DFT results

According to AM05, PbNb₂O₆ (C2/m) (+3% biaxial strain parallel to (001)) has a lowest zone-centre optic mode frequency (negative when imaginary) of 58.72 cm^-1.
According to r2SCAN meta-GGA, PbSi4C5 (I-4) has a volume per atom of 11.6 A^3/atom.
At the DFT-LDA level, LiO (P4₂/mnm) (remark: without LO-TO splitting) shows a maximum zone-center phonon frequency (no LO-TO splitting) of 907 cm^-1. As measured, LiO (P63/mmc) has a highest zone-centre phonon of 790 cm⁻¹ (powder, Raman).
At the HSEsol+SOC level, BaLu₂O₃ (P-3m1) shows a C33 of 170.4 GPa, a C44 of 75.23 GPa, an isotropic Poisson ratio (VRH) of 0.155, a polycrystalline longitudinal elastic wave velocity v_l of 4.054 km/s, an isotropic aggregate V_S of 2.590 km/s and a θ_D from the mean sound velocity of 343.9 K.
According to HISS, BaPtAu4 (Cmmm) (at 2 GPa) has a lowest zone-centre optic mode frequency (negative when imaginary) of 45.37 cm^-1.
According to PET-OMAD-S (machine-learned potential), In4PSb3 (R3m) has a volume per atom of 32.2 A^3/atom.
According to r2SCAN meta-GGA, Cu₃PSSe₃ (Cm) has an enthalpy of formation of -0.24 eV per atom.
According to r2SCAN meta-GGA, Ba3Ti2O6 (I4/mmm) has a density of states within about 0.4 eV of the Fermi energy of 0.417 states/eV per atom, a polycrystalline shear modulus in the Voigt-Reuss-Hill approximation of 59.11 GPa, a Hill-averaged Young's modulus of 149.7 GPa, a C11 of 218.5 GPa, a C12 of 88.14 GPa and a C13 of 59.13 GPa.
According to HSE06 hybrid DFT, BaMgGa3 (I-4m2) has a bulk modulus B_0 of 45 GPa.
According to r2SCAN meta-GGA, HfZr2N4 (Cm) has a maximum phonon frequency at Γ (simulation cell) of 745.6 cm^-1 and an alloy formation enthalpy from the C2/m parent compounds Hf₃N₄ and Zr₃N₄ of 2.313 meV atom⁻¹.
At the r²SCAN+D4 level, SrZnCdF6 (P312) (-1% biaxial strain in the (0001) plane) shows a calculated direct band gap of 5.045 eV.
According to HSE06 hybrid DFT, Hf₂TeSe (Pc) has a calculated E_gap of 0.00 eV.
At the r²SCAN+rVV10 level, ScHf₂B₆ (P6/mmm) (remark: doubtful: it includes the strain energy of another functional's geometry) shows an enthalpy of formation of -1.06 eV per atom.
At the SOGGA level, Ag10PtAu (Fmmm) shows a density of states within about 0.4 eV of the Fermi energy of 0.277 states/eV per atom.
According to WC, Pb₄Hg₂S₃Se₃ (C2/m) has a density of states within about 0.4 eV of the Fermi energy of 0.155 states/eV per atom.
At the r2SCAN meta-GGA level, SrCaPI (R3m) (fixed SrCaAsI cell) shows a calculated direct band gap of 2.241 eV.
According to optPBE-vdW, CaCdZn₃Se₅ (Imm2) has a volume per atom of 27.3 A^3/atom.
According to DFT-LDA, LaCd₅ (P6/mmm) has an enthalpy of formation of -0.26 eV per atom.
According to MACE-MPA-0+D3(BJ) (machine-learned potential), CaSnO3 (R-3) has a volume per atom of 13.6 A^3/atom. In experiments on it, the volume is 13.29 Å³/atom (diffraction).
According to HSE06 hybrid DFT, LaScGa₂ (P4/mmm) (uniaxial strain ∥ [001]: +1%) (remark: without LO-TO splitting) has a maximum zone-center phonon frequency (no LO-TO splitting) of 202 cm^-1.
According to r2SCAN meta-GGA, Y2Mn2CoRuGe4 (C222) (remark: without LO-TO splitting) has a maximum zone-center phonon frequency (no LO-TO splitting) of 287 cm^-1.
At the PET-OMat-S (machine-learned potential) level, Mg₄TaNbN₆ (C2) shows a volume per atom of 12.6 A^3/atom.
According to DFT (PBEsol), K3Bi3Te2SSe3 (Cm) has a volume per atom of 31.3 A^3/atom.
At the HISS level, Nb₂RhSi₂ (P4/mbm) shows a density of states within about 0.2 eV of the Fermi energy of 0.443 states/eV per atom.
At the HISS level, Ca₂N₂H (C2/c) shows a calculated E_gap of 0.00 eV.
At the r2SCAN meta-GGA level, BaLaAgS₂Se (Cmcm) shows a directionally averaged hole effective mass (harmonic mean) of 0.638 m₀.
At the r2SCAN meta-GGA level, 15R-ZnS (-4.5% [1-100] uniaxial strain, lateral dimensions fixed) shows a lowest zone-centre optic mode frequency (negative when imaginary) of 46.45 cm^-1, a mean electronic dielectric constant ε_∞ of 5.433 and a directionally averaged long-wavelength refractive index of 2.331. In experiments on unstrained ZnS (phase not stated), the electronic permittivity is 5.13 (single crystal, square of refractive index extrapolated to long wavelength, prism refraction) and the refractive index is 2.356 (Ag-activated).
At the DFT (PBEsol) level, Ag2InGaS4 (I-42m) shows a calculated direct band gap of 0.314 eV.
According to DFT-LDA, BaIrRhC₂ (I-4m2) has an enthalpy of formation of 0.06 eV per atom.
According to HSE06 hybrid DFT, Ca2PtAuP2 (P-6m2) (+3% biaxial strain in the (001) plane) has a volume per atom of 21.3 A^3/atom.
According to evGW0@r²SCAN, Ag2CdSnSTe3 (Cm) (-2% uniaxial strain along [010]) has a calculated direct band gap of 0.528 eV.
At the HISS level, CaAg₂SiSe₂S₂ (C2) shows a calculated E_gap of 1.67 eV.